Computed values

Within HISS, Nb2 S7 Se3 Sn3 (space group Cm) is found to have a computed min. direct gap of 0.527 eV. The (11-20) surface of Ba1 Be1 H1 P1 (space group P3m1) (6.0 Å thick layer) was studied in r2SCAN, where its CBM depth below vacuum equals 2.31 eV. Within HSE06, the (101) surface of Au1 Co2 Hf2 (space group P4/mbm) (10.2 Å thick layer) is found to have a density of states N(E) averaged over approximately EF ± 0.2 eV of 0.545 states/eV per atom. Within r²SCAN+SOC, the (100) surface of NpCuPO (space group P4/nmm) (3.7 Å film) is found to have a work function Φ of 4.15 eV. A freestanding sheet of Nb1 Se1 Te1 (space group R3m) (1-layer) was studied in r²SCAN+SOC (remark: doubtful: it includes the strain energy of another functional's geometry), where its E_f equals -0.72 eV per atom. C1 Sc5 (space group R-3m) was studied in GAM, where its density of states N(E) averaged over approximately EF ± 0.2 eV equals 1.444 states/eV per atom. Within HSE06, Au1 Ga2 Pt1 (space group P-3m1) is found to have a C33 of 305.5 GPa, a C44 of 41.07 GPa and a ν (Hill average) of 0.427. A Sb_P center in Cr1 P1 S4 (space group C2/m) (1 out of 6) was studied in HSE06, where its computed largest eigenvalue gap in the neighborhood of the Fermi level equals 1.986 eV, its computed highest occupied to lowest unoccupied eigenvalue gap equals 1.986 eV, its total magnetization of the cell equals 18 μ_B and its maximum spin magnetic moment on a single atom equals 3.019 μ_B. In the lab, undoped Cr1 P1 S4 (C2/m) shows an optical gap of 1.4 eV (optical absorption edge). A (110)-oriented slab of Ba3 Ge4 Pd2 (ca. 8 Å thick, in the ordered crystal's own setting, outermost Pd sites occupied by Pt) was studied in HSE06, where its computed bandgap equals 0.00 eV. Within PBEsol, Cr2 Hf3 N5 (space group I4/mmm) (remark: without LO-TO splitting) is found to have an ω_max(Γ) of 712 1/cm. Fe1 Ni6 (space group R-3) was studied in HSE06, where its density of states N(E) averaged over approximately EF ± 0.2 eV equals 0.319 states/eV per atom, its spin polarization ratio near the Fermi energy equals -36.37 % and its maximum spin magnetic moment on a single atom equals 3.426 μ_B. A Be_Fe center in L12 Fe3Ge (1 out of 24) was studied in r2SCAN (remark: doubtful), where its substitutional energy equals 0.39 eV. A Nb_Fe center in Fe1 Ga3 (space group P42/mnm) (1 out of 8) was studied in r²SCAN+rVV10 (remark: doubtful), where its substitutional energy equals 1.48 eV. Within r2SCAN, the (10-10) surface of SiO2 (space group R32) (4.6 Å film) is found to have a surface formation energy of 1.21 J m⁻². Measurements on SiO2 (quartz, P3121) find a surface energy of 1.03 J/m² (single crystal, (10-10) face, fracture surface energy, may include dissipation, double cantilever beam cleavage). Within WC, Ni2 Rh1 Zn3 (space group P4/mmm) is found to have a density of states N(E) averaged over approximately EF ± 0.4 eV of 0.418 states/eV per atom. Within HSE06, a Sc_Ca center (next to 4 Ca and 12 Pt) in Ca3 In1 Pt8 (space group Cm) (1 out of 9) is found to have a substitutional energy of 0.02 eV.